r2SCAN meta-GGA run on rhombohedral scandium hydroxide (R3̄, no. 148) finished: crystallographic density Dx = 2.63 g/cm³, decomposition energy (negative if stable) = -5 meV per atom, atomization energy per atom = 4.86 eV/atom; vs measured: Sc(OH)3 (Im-3): density = 2.65 g/cm³
r2SCAN0 run on cubic scandia (Ia3̄, no. 206) finished: computed min. direct gap = 6.88 eV, crystallographic density Dx = 3.89 g/cm³; vs measured: band gap = 6.3 eV (bixbyite), density = 3.864 g/cm³ (body-centred cubic)
HSE06 hybrid DFT run on rhombohedral Sr₃Nb₂O₈ (R3̄, no. 148) finished: computed electronic band gap = 6.01 eV
r2SCAN meta-GGA run on orthorhombic LaPdSi₂ (131) (Cmcm, no. 63) finished: E_surf = 1.11 J/m^2
HSE06 hybrid DFT run on trigonal CaBi₂O₆ (P3̄1m, no. 162) finished: E_form = -1.29 eV/atom
r2SCAN meta-GGA run on monoclinic Pd₈Ge₂Si (112̄) (C2/m, no. 12) finished: E_surf = 1.43 J/m^2
r2SCAN meta-GGA run on orthorhombic TiIrSi (210) (Pnma, no. 62) finished: electron work function = 4.65 eV
r2SCAN meta-GGA run on trigonal Sr₉Sn₃N₂ (P3̄m1, no. 164) finished: E_form = -0.79 eV/atom
Slack's formula on r2SCAN's elastic constants run on MgZn2Se3 (Cc) finished: lattice thermal conductivity at 300 K from the Slack model = 1.9 W m⁻¹ K⁻¹; vs measured: MgZn2Se3 (alloy, P63mc): thermal conductivity = 2.287 W/(m K) (295 K, photopyroelectric calorimetry)
HSE06 with spin-orbit coupling run on stannite-type Cu₂HgGeTe₄ finished: fraction of the CBM spin texture along a single axis (HSE06) = 50 %, overall proportion of CBM spin polarization along one axis from HSE06 = 50 %, HSE06 VBM valley splitting = 0.000 meV, difference between the minimum direct gap and the fundamental gap (HSE06+SOC) = 0.00 eV
r2SCAN+rVV10 run on tetragonal In₄SnSe₈ (P4̄, no. 81) finished: computed electronic band gap = 1.03 eV
r2SCAN+rVV10, for the best-conducting or the mean polarisation run on hexagonal Th₅Sn₄ (P6₃/mcm, no. 193) (remark: above a zero of ε1 at 2.00 eV that is too damped to count) finished: energy of the lowest-lying plasmon mode for the most conducting or the mean polarization = 14.46 eV
r2SCAN meta-GGA run on clinopyroxene MgGeO3 (C2/c), (110) surface finished: VBM depth below vacuum = 7.25 eV
Boltzmann equation in r2SCAN run on chalcopyrite cadmium tin arsenide (I4̄2d, no. 122), temperature: 300 (remark: without scattering by electrons) finished: average lattice thermal conductivity at 300 K (r2SCAN) = 8.6 W m⁻¹ K⁻¹, 300 K lattice thermal conductivity (LTC) in the lowest-κ direction from r2SCAN Boltzmann transport calculations = 8.55 W m⁻¹ K⁻¹, max/min LTC anisotropy at 300 K (DFT-r2SCAN + BTE) = 1.01; vs measured: thermal conductivity = 4 W/(m K) (chalcopyrite, 300 K)
DFT (PBEsol) run on B2 OsAl (310) finished: E_surf = 2.91 J/m^2
r2SCAN+rVV10 run on hexagonal Sc₄SiTe₃ (P6₃/mmc, no. 194) finished: cell volume per atom = 24.1 Å^3/atom